Simulation summary

| Compound | Space group | Case | Theory | Remark | Cell volume per atom [Å3/atom] | experimental value |
|---|---|---|---|---|---|---|
| Cl6Mg2Pb | P-31m | - | MACE-MPA-0 (machine-learned potential) | - | 26.2 | - |
| CoPd2PtNi4 | P4/mmm | - | DFT (LDA) | - | 11.8 | - |
| wurtzite indium(III) arsenide | P63mc | +1% uniaxial strain parallel to [0001] | optB88-vdW | - | 29.7 | unstrained InAs (F-43m): volume = 27.79 Å³/atom (diffraction) |
| Ga2O2Sn5Zr | Amm2 | - | HISS | - | 20.5 | - |
| La2Pd2Tl | P4/mbm | at 1.5 GPa | DFT (PBEsol) | - | 23.6 | - |
| CrMoP2 | P-6m2 | ordered P-6m2 structure with 12% unlike-atom pairs | PET-OMat-S (machine-learned potential) | - | 13.5 | - |
| manganese(II) telluride | P63/mmc | - | DFT (PBEsol) | not the ground state | 20.8 | MnTe (Fm-3m): volume = 26.73 Å³/atom (diffraction) |
| AuIn3Zr2 | R-3m | - | MS2 | - | 20.7 | - |
| cesium hexafluoromanganate(IV) | P-3m1 | -2% biaxial strain parallel to (0001) | DFT (PBEsol) | - | 17.3 | - |
| Hf2O10TiZr2 | R3m | - | DFT (PBEsol) | - | 10.4 | - |
| AsBa2Cu2F2Sb | P4mm | -2.4% biaxial strain parallel to (001) | DFT (PBEsol) | - | 20.8 | - |
| Ir13Mn3 | Amm2 | - | DFT (r2SCAN) | not the ground state | 14.1 | - |
| AlBaCoZn | R3m | - | GAM | - | 23.3 | - |
| stishovite (SiO2) | P42/mnm | - | hybrid DFT (HSE06) | - | 7.7 | volume = 7.75 Å³/atom (diffraction) |
| scheelite-type PWO | I41/a | - | DFT (PBEsol) | - | 14.8 | volume = 15.28 Å³/atom (diffraction) |
| Ag6PO5Br | F-43m | - | MACE-MPA-0 (machine-learned potential) | - | 17.1 | - |